Calculations on potassium bismuth hafnium sulfide (K3Bi3HfS8) [R-3m] with r2SCAN+rVV10 yield a bulk elastic modulus of 47 GPa.
Calculations on cobalt vanadium oxide (Co3V2O8) [Cmce] with r2SCAN+U yield an E_f of -1.92 eV/atom.
With DFT-r2SCAN, we obtain for NaLaBiScO6 [Pc] a mean atomic volume of 13.4 Å³/atom.
With DFT-r2SCAN, we obtain for strontium chlorapatite (Sr5P3O12Cl) a mean atomic volume of 14.5 Å³/atom. In the lab, Sr5P3O12Cl (P63/m) shows a volume of 14.44 Å³/atom (diffraction).
With DFT-r2SCAN, we obtain for tantalum niobium gold nitride (TaNbAuN) [Cmcm] a ρ of 14.20 g/cm3, an E_compound − E_competing phases of 83 meV/atom, a cohesive energy of 6.33 eV/atom and a density of states at the Fermi energy of 0.38 per eV per atom.
Calculations on CsSn7Se14 [R-3] with r2SCAN+rVV10 yield a modulus of rigidity of 8 GPa and a Young's modulus E of 20 GPa.
With the Bethe-Salpeter equation (on r2SCAN's bands, from G0W0's gap), we obtain for Al2Ge5O13 [C2/c] (gap: G0W0) a calculated energy of the lowest optically active exciton (with E_g from G0W0) of 5.43 eV.
Calculations on TiSi(P2O7)2 [P-3] with r2SCAN+rVV10 yield an E_f of -2.62 eV/atom.
With r2SCAN+rVV10, we obtain for the (110) surface of zinc-blende MgTe a surface energy per unit area of 0.47 J m-2.
Calculations on GaAl3O6 [Imm2] with DFT-HSE06 yield an E_f of -2.79 eV/atom.
Calculations on cobalt rhodium germanide (CoRhGe2) [Pmc21] with DFT-r2SCAN yield a ρ of 9.08 g/cm3, an E_compound − E_competing phases of 25 meV/atom, a cohesive energy of 4.79 eV/atom and a density of states at the Fermi energy of 0.24 per eV per atom.
With r2SCAN+U, we obtain for GeMo31O47N [P1] a modulus of rigidity of 61 GPa and a Young's modulus E of 167 GPa.
With DFT-r2SCAN, we obtain for BeGdBO4 [P1] (remark: the magnetic order is undecided) a magnetic moment of 0.00 μB/atom.
With DFT-r2SCAN, we obtain for Cd4SeS3 [R-3m] a bulk elastic modulus of 79 GPa.
Calculations on Cs2InGaF6 [R-3m] with DFT-HSE06 yield a calculated E_gap of 4.62 eV.
Calculations on Cd2Mg2TeSe3 [C2] with an optimally tuned hybrid (PBE-based) yield a tuned short-range exact-exchange admixture of 40.7 % and a WF spread Ω for the orbital used to tune the hybrid of 2.94 Å².
Calculations on NbTi15CuPb7O40 [Cm] with r2SCANh yield a calculated electronic band gap E_g with SOC included of 2.57 eV, a ρ of 5.61 g/cm3 and an E_compound − E_competing phases of 61 meV/atom.
Calculations on tantalum iron arsenide (TaFeAs) [F-43m] with DFT-r2SCAN yield a modulus of rigidity of 110 GPa and a Young's modulus E of 281 GPa.
Calculations on intermetallic YAu3 [Pmmn] with DFT-r2SCAN yield a bulk elastic modulus of 112 GPa.
Calculations on Ga2Y2SrO5S2 [I4/mmm] with DFT-r2SCAN yield a clamped-ion permittivity ε_∞ computed with the r2SCAN functional of 5.05.
Calculations on Cu3Ge2Nb2O12 [Pn-3] with r2SCAN+U yield a mean atomic volume of 10.4 Å³/atom.
Calculations on bismuth mercury zirconium oxide (Bi16HgZr15O56) [P1] with DFT-r2SCAN yield a maximum on-site magnetic moment of 0.24 Bohr magnetons and a spontaneous magnetization of 0.02 T.
Calculations on InZn2Li4SbS8 [P2] with r2SCAN+rVV10 yield a ρ of 3.22 g/cm3, an E_compound − E_competing phases of 31 meV/atom and a cohesive energy of 3.47 eV/atom.
Calculations on orthorhombic ZnGeN2 [Pna21] (element: N) with r2SCAN, harmonic yield a min. optical phonon freq. at Γ (DFT-r2SCAN, neg. if imag.) of 131 cm^-1, a largest vibrational wavenumber at the Brillouin-zone centre (r2SCAN, LO shift omitted) of 785 cm^-1, a softest cell-doubling zone-boundary phonon in r2SCAN (imaginary frequencies given as negative) of 97 cm^-1, a largest-magnitude imaginary frequency in the r2SCAN phonon spectrum (shown as negative, 0 if none) of 0 cm^-1, a phonon cutoff frequency from r2SCAN of 822 cm^-1 and a centre of gravity of the r²SCAN vibrational density of states of 415 cm^-1. In experiments on it, the highest zone-centre phonon is 785.9 cm⁻¹ (single crystal, polarized micro-Raman).
Calculations on the (10-14) surface of anti-CdCl2-type Y2C with r2SCAN+rVV10 yield an E_vac − E_F of 2.82 eV. Experiment gives Y2C (R-3m) a work function of 2.9 eV (polycrystal, photoelectron spectroscopy).
Calculations on LiSiSe2 [P-1] with DFT-r2SCAN yield an E_compound − E_competing phases of 11 meV/atom.
With DFT-HSE06, we obtain for Y6GeTe5 [P-3m1] a calculated E_gap of 0.00 eV.
Calculations on thorium iridium arsenide (ThIr2As) [Cmcm] with DFT-r2SCAN yield a mean atomic volume of 19.3 Å³/atom.
Calculations on scandium titanium nitride (ScTi2N3) [C2/m] with DFT-r2SCAN yield a magnetic moment of 0.00 μB/atom.
Calculations on Ag3NSeO3 [R3c] with the study of doping limits (r2SCAN, against HSE06's band edges) yield an n-type doping limit below the CBM of 1.34 eV and an E_pin(p-type) − E_VBM of 2.10 eV.
Calculations on CaSn2GeO7 [Cmcm] with HSEsol yield a mean atomic volume of 11.0 Å³/atom.
With DFT-HSE06, we obtain for rhombohedral NbNaO3 [R3c] a calculated direct gap E_g^dir of 4.29 eV. Experimentally, NbNaO3 (Pbcm) has a smallest direct gap of 4.45 eV (295 K, spectroscopic ellipsometry).